First-principles data

formula; symmetry; case; theory; remark; result; observed
FeRh₂Ni; P6̄m2, hexagonal; on the lattice of FeCo2Ni; DFT (PBEsol); -; "N(E) within ~0.2 eV of EF 1.422 states/eV per atom; ⟨vF⟩ 2.923 10⁵ m/s; largest single-site spin moment (m_max) 1.373 μB"; -
ordered Zr₀.₂Ti₀.₈N; C2/m, monoclinic; -; DFT (PBEsol); -; "minimum first-shell coordination distance d_min of Ti 2.058 angstrom; longest Ti–X distance (X = first-shell neighbor) 2.204 angstrom"; -
BiSb₃Se₂Te₄; Cm, monoclinic; +0.75% uniaxial strain along [010]; HSE06@PBE; doubtful: the step to a band edge, which was taken from another method's bands, may not hold here; theoretical band gap Eg 0.00 eV; -
AgIn; P4/mmm, tetragonal; +1% biaxial strain in the (110) plane; DFT-LDA; -; "N(E) within ~0.2 eV of EF 0.325 states/eV per atom; ⟨vF⟩ 12.55 10⁵ m/s; energy relative to the unstrained structure 0.997 meV per atom; mean biaxial stress (tension positive) 0.878 GPa"; -
AlYIn₂O₆; P3m1, trigonal; at 9 GPa; HSE06@PBE; -; theoretical direct band gap 3.588 eV; -
FeCo₃; C2/m, monoclinic; -; DFT (PBEsol); -; "N(E) within ~0.2 eV of EF 0.942 states/eV per atom; ⟨vF⟩ 3.078 10⁵ m/s; electron spin polarization in an energy window around EF -66.80 %; largest single-site spin moment (m_max) 2.590 μB"; -
lithium iron phosphate; R3̄, rhombohedral; +1.5% biaxial strain in the (0001) plane; LDA+U; not the ground state; largest single-site spin moment (m_max) 3.720 μB; unstrained LiFePO4 (Pnma): ordered moment 4.09 μB (for Fe)
CsCl-type CaTl; -; -; r2SCAN meta-GGA; without LO-TO splitting; highest phonon wavenumber at q = 0 (without LO–TO splitting) 131 cm⁻¹; -
zirconium tetrachloride; P2/c, monoclinic; -1.2% uniaxial strain along [100]; DFT-LDA; -; "energy relative to the unstrained structure 0.225 meV per atom; uniaxial stress (tension positive) -0.247 GPa"; -
PrBiTe₂Cl₂; P4mm, tetragonal; -; HSE06 hybrid DFT; -; net magnetization 0.33 μB/atom; -
Al₃As₂PO₁₂; C2, monoclinic; +1.6% uniaxial strain along [001]; HSEsol; -; theoretical band gap Eg 5.91 eV; -
Tl₈WSSe₆; P3m1, trigonal; -; r2SCAN meta-GGA; -; theoretical band gap Eg 0.00 eV; -
IrOS; Cmmm, orthorhombic; -; MS2; -; theoretical band gap Eg 0.00 eV; -
chalcopyrite copper gallium diselenide; -; -; PET-OMAD-S+D3(BJ) (machine-learned potential); -; average volume per atom 20.8 Å³/atom; volume 21.76 Å³/atom (293 K, diffraction)
Ti₃PtSi₄; Pm, monoclinic; +2% uniaxial strain along [001]; DFT (PBEsol); -; "cell parameter a 4.896 angstrom; b 3.689 angstrom; c-axis lattice parameter 6.457 angstrom; mass density 6.425 g cm⁻³; mean nearest-neighbour distance 2.457 angstrom; minimum first-shell coordination distance d_min of Ti 2.486 angstrom"; -
Fe3Co4Ni2Si3; P-3m1; +2% biaxial strain in the (0001) plane; DFT (PBE); -; average volume per atom 11.4 Å³/atom; -